Computed values

Formula & Space group & System & Theory & Remark & Highest zone-center phonon frequency [cm-1] & experiment \\
\hline
tetragonal rutile tin dioxide & - & - & r2SCAN+D3(BJ) & without LO-TO splitting & 772 & highest zone-centre phonon = 782 cm⁻¹ (rutile, single crystal, B2g) \\
CoCl2 & P-3m1 & - & rVV10 & without LO-TO splitting & 249 & - \\
orthorhombic Zr3Si3N8 & Imm2 & - & MACE-MPA-0 (machine-learned potential) & without LO-TO splitting & 755 & - \\
ferroelectric LiTaO3 & R3c & - & SevenNet-l3i5+D3(BJ) (machine-learned potential) & without LO-TO splitting & 907 & - \\
rutile HfO2 & P42/mnm & - & DFT-PBEsol & without LO-TO splitting & 782 & HfO2 (P21/c): highest zone-centre phonon = 773 cm⁻¹ (Raman scattering) \\
rhombohedral CuBa2O2Cl & R-3m & ε_biax = +2% in the (0001) plane, all other strains zero & DFT-PBEsol & without LO-TO splitting & 636 & - \\
cubic InLa3Si & Pm-3m & - & PET-OMat-S (machine-learned potential) & without LO-TO splitting & 270 & - \\
hexagonal Ru2TaN3 & P-6m2 & - & PET-OMat-S (machine-learned potential) & without LO-TO splitting & 570 & - \\